First-principles data

HISS run on cubic TiW3 (Fm-3m, cubic) finished: computed band gap = 0.00 eV
GW (G0W0 from HSE06) run on tetragonal MgB2GeN4 (I-42m, tetragonal), uniaxially strained by +1.2% along [100] finished: computed band gap = 4.82 eV
HSE06 run on SiTe2 (I-42d) finished: computed band gap = 1.75 eV
SCAN+rVV10 run on tetragonal Mg4PbSeTe4 (I4/mmm, tetragonal), P = 2 GPa finished: computed band gap = 0.77 eV
HSE06 run on 2H-vanadium(IV) sulfide (P6_3/mmc, hexagonal) (remark: doubtful) finished: computed band gap = 0.66 eV
Hartree-Fock run on GaBNP (P3m1), -3% biaxial strain in the (10-10) plane finished: computed band gap = 8.02 eV
rev-vdW-DF2 run on orthorhombic Zn2SbTe (Amm2, orthorhombic), cell parameters taken from Cu2SbTe finished: computed band gap = 0.00 eV
OFR2 run on orthorhombic Al2ZrZn3Ir6 (Immm, orthorhombic), (100) in-plane biaxial strain of +0.75% finished: computed band gap = 0.00 eV
rMS-RPBEl run on Heusler SnFeCo2 finished: computed band gap = 0.00 eV
HSEsol+SOC run on rhombohedral CaGeF6 (R-3, rhombohedral), cell parameters taken from SrGeF6 (remark: doubtful) finished: computed band gap = 8.73 eV
r2SCAN run on CaAg2GeS4 (I222), -0.75% uniaxial strain along [100] finished: computed band gap = 0.70 eV
HSE12s run on trigonal Ga2V4CN (P-3m1, trigonal) finished: computed band gap = 0.00 eV
HSE06 run on omeiite (OsAs2) (Pnnm, orthorhombic) finished: computed band gap = 1.26 eV [measured: band gap = 0.9 eV (powder, 300 K, optical reflectance)]
vdW-DF3-opt2 run on orthorhombic AuMg2Ba (Cmcm, orthorhombic) finished: computed band gap = 0.00 eV
r2SCAN+SOC run on tetragonal VNb2Si2 (P4/mbm, tetragonal) finished: computed band gap = 0.00 eV
r2SCAN+D3(BJ)-ATM+SOC run on monoclinic CuAuRb2Se2 (C2/m, monoclinic), uniaxial [001] strain of +2%, laterally clamped finished: computed band gap = 1.60 eV